Simulation summary

## CsTcF₈ (P4/nmm, No. 129)
HSE06 results
computed smallest direct band-gap energy E_g,dir: 2.62 eV
computed band gap including spin-orbit coupling: 2.62 eV

## Be₂SnGeP₄ (I4̄, No. 82)
GW (G₀W₀@r2SCAN) results
computed smallest direct band-gap energy E_g,dir: 2.00 eV
QP weight at the VBM: 0.78
QP weight at the CBM: 0.79
computed band gap including spin-orbit coupling: 1.78 eV
computed direct gap E_g,dir with spin-orbit coupling included: 1.97 eV

## LiBa₃NbO₆ (R3̄c, No. 167)
HSE06 results
computed smallest direct band-gap energy E_g,dir: 4.57 eV
computed band gap including spin-orbit coupling: 4.57 eV

## ordered InSe₀.₅S₀.₅ (R3m, No. 160)
HSE06 results
computed smallest direct band-gap energy E_g,dir: 1.19 eV
computed band gap including spin-orbit coupling: 0.50 eV
computed direct gap E_g,dir with spin-orbit coupling included: 1.17 eV

## Na₃LiBi₂O₆ (C2/m, No. 12)
HSE06 results
computed smallest direct band-gap energy E_g,dir: 0.90 eV
computed band gap including spin-orbit coupling: 0.86 eV

## Rb₂NaGeBr₅ (Cmc2₁, No. 36)
HSE06 results
computed smallest direct band-gap energy E_g,dir: 3.30 eV
computed band gap including spin-orbit coupling: 2.92 eV

## NiCr₂PaO₈ (I4̄m2, No. 119)
HSE06 results
computed smallest direct band-gap energy E_g,dir: 1.89 eV
computed band gap including spin-orbit coupling: 1.88 eV

## NaCa₂YBr₈ (P2/m, No. 10)
r2SCAN+rVV10 results
computed smallest direct band-gap energy E_g,dir: 4.46 eV

## Tl3CuZn2F9 (C2/m)
HSE06 results
computed smallest direct band-gap energy E_g,dir: 3.29 eV
computed band gap including spin-orbit coupling: 3.15 eV

## RbTlWS₄ (P2₁/m, No. 11)
r2SCAN+rVV10 results
computed smallest direct band-gap energy E_g,dir: 2.39 eV
computed band gap including spin-orbit coupling: 2.20 eV

## AgSnSbTe₃ (P2₁/m, No. 11)
HSE06 results
computed smallest direct band-gap energy E_g,dir: 0.92 eV
computed band gap including spin-orbit coupling: 0.51 eV
computed direct gap E_g,dir with spin-orbit coupling included: 0.82 eV

## Zn₂ScAsO₆ (C2/c, No. 15)
HSE06 results
computed smallest direct band-gap energy E_g,dir: 4.19 eV
computed band gap including spin-orbit coupling: 4.19 eV

## Na₅AgI₆ (C2/m, No. 12)
r2SCAN+rVV10 results
computed smallest direct band-gap energy E_g,dir: 3.58 eV
computed band gap including spin-orbit coupling: 3.30 eV

## Sr₂BiVO₆ (Cmc2₁, No. 36)
HSE06 results
computed smallest direct band-gap energy E_g,dir: 4.19 eV
computed band gap including spin-orbit coupling: 3.91 eV
computed direct gap E_g,dir with spin-orbit coupling included: 3.91 eV

## monazite-type bismuth orthophosphate (P2₁/c, No. 14)
HSE06 results
computed smallest direct band-gap energy E_g,dir: 5.42 eV
computed band gap including spin-orbit coupling: 4.62 eV
computed direct gap E_g,dir with spin-orbit coupling included: 4.71 eV
experimental value: band gap = 4.49 eV (powder, diffuse reflectance)

## C₁₄H₁₂N₂NiO₄ (P2₁/c, No. 14)
HSE06 results
computed smallest direct band-gap energy E_g,dir: 3.23 eV
computed band gap including spin-orbit coupling: 3.22 eV

## CaCrO₄·H₂O (Pbca, No. 61)
HSE06 results
computed smallest direct band-gap energy E_g,dir: 4.34 eV
computed band gap including spin-orbit coupling: 4.34 eV

## β-Al2TiO5 (Cmcm)
GW (G₀W₀@r2SCAN) results
computed smallest direct band-gap energy E_g,dir: 5.96 eV
QP weight at the VBM: 0.78
QP weight at the CBM: 0.75

## gadolinium oxynitrate (GdO(NO₃)) (Aem2, No. 39)
HSE06 results
computed smallest direct band-gap energy E_g,dir: 4.82 eV

## YGeS₃ (P2₁/c, No. 14)
r2SCAN results
computed smallest direct band-gap energy E_g,dir: 2.35 eV

## NbV₂Al (Fm3̄m, No. 225)
HSE06 results
computed smallest direct band-gap energy E_g,dir: 1.33 eV

## InCr5S8 (P1)
HSE06 results
computed smallest direct band-gap energy E_g,dir: 1.75 eV

## C₄H₂₁NO₆ (P2₁/m, No. 11)
HSE06 results
computed smallest direct band-gap energy E_g,dir: 6.25 eV
computed band gap including spin-orbit coupling: 6.13 eV

## Rb₃Mn₂I₂Br₅ (I4/mmm, No. 139)
HSE06 results
computed smallest direct band-gap energy E_g,dir: 4.29 eV
computed band gap including spin-orbit coupling: 3.99 eV